| compound | space group | case | functional | remark | result | measured |
|---|---|---|---|---|---|---|
| KLaTi2O6 | I-42m | +2% uniaxial strain along [001] | GW (G0W0 from PBEsol) | - | theoretical smallest direct gap 3.543 eV | - |
| HfSTe | - | atomically thin sheet, in-plane εxx = εyy = -1% | DFT (PBE) | - | work function 4.71 eV | - |
| fcc Mo | - | - | r2SCAN meta-GGA | - | volume 15.9 Å³ per atom | Mo (Im-3m): volume 15.59 Å³/atom (diffraction) |
| Si2GeO6 | C2, #5 | - | DFT (PBE) | - | theoretical band gap 4.56 eV | - |
| NbSi6C7 | R3m, #160 | ε_biax = +2% in the (0001) plane, all other strains zero | CHGNet 0.3.0 (machine-learned potential) | - | energy relative to the unstrained cell 11.46 meV/atom; mean in-plane stress, positive in tension 8.307 GPa | - |
| half-Heusler MgCuBi | - | - | DFT (PBEsol) | - | volume 21.2 Å³ per atom | - |
| PbSe | Cmcm, #63 | - | rev-vdW-DF2 | - | lowest optical phonon at the zone centre (negative if imaginary) 29.97 cm⁻¹ | - |
| MgGeO2 | P4mm, #99 | at a pressure of 1 GPa | rev-vdW-DF2 | - | volume 14.7 Å³ per atom | - |
| Na5AgTe3 | P-62m, #189 | - | r2SCAN meta-GGA | - | theoretical band gap 1.22 eV | - |
| β-quartz SiO2 | - | uniaxially strained by +0.5% along [0001] | PBE+D3 | doubtful | hole mass (harmonic mean over directions) 2.609 m_e | - |
| SrCaGaSbO6 | I-4 | - | DFT (PBEsol) | - | theoretical band gap 1.90 eV | - |
| ordered Ba0.5Ca0.5F2 | R-3m, #166 | (11-20) in-plane biaxial strain of +0.75% | DFT (PBE) | doubtful | hole mass (harmonic mean over directions) 3.667 m_e | - |
| alpha-CoSO4 | - | - | DFT (PBE) | - | largest spin moment on one atom 2.488 μB | ordered moment 3.3 μB (CrVO4 type, for Co) |
| BaCuGaP2 | I-4m2, #119 | uniaxial strain ∥ [100]: +1%, transverse dimensions constant | DFT (PBE) | doubtful | density of states within about 0.2 eV of the Fermi level 0.105 states/eV per atom | - |
| Mg6SeTe5 | Cmmm, #65 | (001) in-plane biaxial strain of +2.4% | DFT (PBEsol) | - | energy relative to the unstrained cell 9.024 meV/atom; mean in-plane stress, positive in tension 2.278 GPa | - |
| ZnAsS | Pnma, #62 | - | r2SCAN meta-GGA | - | energy of formation -0.39 eV per atom | - |